We ran PBE on CaIrSi (space group P4/nmm) and found that its formation energy from the elements is -0.80 eV per atom.

When POI2Br (space group P-1, No. 2) is calculated with rev-vdW-DF2, the mean atomic volume is 33.1 A^3/atom.

We ran r²SCAN on Sc2Au (space group Pnma) and found that its compression modulus is 91 GPa.

When KHSeO3 (potassium hydrogen selenite) (space group P-1, No. 2) is calculated with r2SCAN+rVV10, the crystallographic density D_x is 3.38 g/cm^3, the energy relative to competing phases is -26 meV atom⁻¹ and the cohesive energy is 3.75 eV per atom.

When BaC2O4·H2O (space group C2/m, No. 12) is calculated with PBE, the mean atomic volume is 12.2 A^3/atom. Experiment gives BaC2O4·H2O (C2/m) a volume of 11.55 Å³/atom (293 K, diffraction).

When Cu2MgO2 (space group P41212) is calculated with r²SCAN, the crystallographic density D_x is 5.04 g/cm^3, the energy relative to competing phases is 80 meV atom⁻¹ and the cohesive energy is 4.45 eV per atom.

We ran HSE06 on BaCaMg4Sb4 (space group P-3m1) and found that its computed lowest direct bandgap is 2.03 eV.

We ran r²SCAN on MgCuBe (space group Imma, No. 74) and found that its crystallographic density D_x is 4.22 g/cm^3, its energy relative to competing phases is 22 meV atom⁻¹, its cohesive energy is 3.24 eV per atom and its density of states at the Fermi level is 0.26 per eV per atom.

When Hf2Zr2Al3 (space group P6/mmm, No. 191) is calculated with PBE, the formation energy from the elements is -0.41 eV per atom.

When PbBeO2 (space group P3121, No. 152) is calculated with r2SCANh, the computed lowest direct bandgap is 2.87 eV and the crystallographic density D_x is 8.35 g/cm^3.

We ran r²SCAN on Co4ZnSi3 (space group R3) and found that its largest local moment is 0.69 Bohr magnetons, its magnetization is 0.29 T, its abs(P(E_F)) is 44 % and its energy advantage of parallel spin alignment over the best alternative arrangement is 27 meV per magnetic atom.

When Be2Fe(PO4)2 (space group C2, No. 5) is calculated with r2SCAN+U, the formation energy from the elements is -2.58 eV per atom.

We ran anisotropic Eliashberg theory in PBEsol on Hf2TiNbGe2 (space group P42/mmc, No. 131) and found that its critical temperature within the anisotropic Migdal–Eliashberg formalism is 1.1 K.

When FeGa2 (space group I4/mmm, No. 139) (spin polarization neglected) is calculated with r²SCAN, the mean atomic volume is 14.9 A^3/atom.

When Nb2IrZn2Ga (space group C2/m, No. 12) is calculated with r²SCAN, the mean atomic volume is 15.1 A^3/atom.

When LiBi3O6 (space group R3, No. 146) is calculated with HSE06, the computed lowest direct bandgap is 3.38 eV.

We ran AFQMC on cohesion (with the RPA's size correction) on Cu2MgS2 (space group P-3m1, No. 164) and found that its auxiliary-field QMC cohesive energy E_coh is 3.71 eV per atom and its fraction of the cohesive energy due to electron correlation is 45 %.

We ran r²SCAN on V3Os5Si (space group R-3) and found that its formation energy from the elements is -0.33 eV per atom.

We ran r2SCAN+D4 on (C3H6O)(Br2) (space group C2/c, No. 15) and found that its crystallographic density D_x is 2.27 g/cm^3 and its energy relative to competing phases is 156 meV atom⁻¹.

We ran rev-vdW-DF2 on NbTe3 (space group Cmcm, No. 63) and found that its crystallographic density D_x is 7.48 g/cm^3, its energy relative to competing phases is -6 meV atom⁻¹ and its density of states at the Fermi level is 0.48 per eV per atom.

When MnCrN2 (space group I-42d, No. 122) is calculated with r2SCAN+rVV10, the crystallographic density D_x is 5.13 g/cm^3, the energy relative to competing phases is 154 meV atom⁻¹ and the cohesive energy is 4.84 eV per atom.

We ran PBE on Cr3Co4N2 (space group P63/mmc, No. 194) and found that its formation energy from the elements is -0.20 eV per atom.

We ran r2SCAN+U on FeVSbO6 (space group P42nm, No. 102) and found that its largest local moment is 4.01 Bohr magnetons, its magnetization is 0.00 T and its energy advantage of parallel spin alignment over the best alternative arrangement is -27 meV per magnetic atom.

When KCuTe (space group P63/mmc) (gap: HSE06, wavelength: 589, thickness: 500) is calculated with r2SCAN with spin-orbit coupling, by independent particles and with the shift to HSE06's gap, where absorption reaches 1 per μm, the photon energy at which the absorption coefficient reaches 1 μm⁻¹ with spin-orbit coupling is 1.66 eV.

We ran PBE on LaCu5S4 (space group P2/m, No. 10) and found that its computed E_g is 1.08 eV.

When KCuFeSe2 (space group Cccm) is calculated with r²SCAN, the largest local moment is 3.29 Bohr magnetons, the magnetization is 0.00 T and the energy advantage of parallel spin alignment over the best alternative arrangement is -26 meV per magnetic atom.

We ran HSE06 on Y2ZrO5 (space group P21/m) and found that its computed lowest direct bandgap is 5.84 eV.

When Ti4CrBeTe2 (space group I4/mcm) is calculated with r²SCAN, the crystallographic density D_x is 6.34 g/cm^3, the energy relative to competing phases is 135 meV atom⁻¹, the cohesive energy is 4.17 eV per atom and the density of states at the Fermi level is 0.66 per eV per atom.

We ran HSE06 on Lu(SeO3)F (space group P21/m) and found that its computed E_g is 5.41 eV.

When YRh2B (space group Pnma, No. 62) is calculated with r²SCAN, the shear modulus G is 41 GPa and the Young modulus is 114 GPa.

We ran r2SCAN+rVV10 on Cs2PbBrF6 (space group C2/m, No. 12) and found that its crystallographic density D_x is 4.82 g/cm^3 and its cohesive energy is 3.54 eV per atom.

When ScHI (space group R-3m) is calculated with vdW-DF3-opt2, the total magnetic moment per atom is 0.00 μB/atom.